Calculated properties

compound & symmetry & system & measured & theory & calculated band gap E_g [eV] \\
\hline
Nb3V3CoRh & R3 & - & - & HISS & 0.00 \\
Mo3ZrHf2N6 & P-62m & - & - & HSE06 & 0.00 \\
(101)-oriented AuIr2Si2 surface & I4/mmm & 10.4 Å film & - & r²SCAN+SOC & 0.00 \\
Na2SrS2 & P-3m1 & - & - & HSE06 & 4.02 \\
(001)-oriented IrCa2Sr surface & Cmcm & 9.2 Å film & - & HSE06 & 0.00 \\
tungsten disulphide & Pmn21 & - & WS2 (P63/mmc): band gap = 1.35 eV (indirect, bulk) & HSE06+D3(BJ) & 0.00 \\
AuPdCo2La4C2 & I4/mmm & - & - & HSE06 & 0.00 \\
(100)-oriented RhHfSi surface & Pnma & 12.9 Å film & - & HSE06 & 0.00 \\
(110)-oriented Pd3MoHf4 surface & P4/mmm & 9.2 Å film & - & HSE12s & 0.00 \\
VSn & I4/mmm & - & - & HSE12s & 0.00 \\
Al3CuTi4 & R3m & - & - & HSE03 & 0.00 \\
Ba2MgAsSb & Cmc21 & - & - & BLYP & 1.07 \\
beta-PtO2 & Pnnm & (100) surface, 13.4 Å film & PtO2 (P-3m1): band gap = 1.3 eV (film, optical) & PBEsol & 0.00 \\
ScZr4In5 & P4/mmm & - & - & HSE03 & 0.00 \\
YLaMg & I4mm & - & - & HSEsol & 0.00 \\
(001)-oriented CaAs2 surface & Pnma & 10.4 Å film & - & LDA & 0.00 \\
(11-20)-oriented GaPtSr surface & P-6m2 & 6.5 Å film & - & HSE06 & 0.00 \\
(110)-oriented SnCu2Sc2 surface & Cmmm & 3.9 Å film & - & r²SCAN+SOC & 0.00 \\
Sc4AsSe4 & I4/m & - & - & GAM & 0.00 \\
Y5NiSe4 & I4/m & (001) surface, 11.4 Å film & - & HSE06 & 0.00 \\
Al4In4AsP5Sb2 & P1 & - & - & r2SCAN & 0.69 \\
Sn2ZrTeSSe4 & Cm & - & - & HSE06+D3(BJ) & 0.00 \\
(100)-oriented Ti2HfScSb2 surface & I4mm & 5.9 Å film & - & HSE06 & 0.00 \\
(001)-oriented cadmium diarsenide surface & P41212 & 15.5 Å film & bulk CdAs2 (I4122): band gap = 1.0 eV (approximate value, crystalline) & HSE06 & 1.79 \\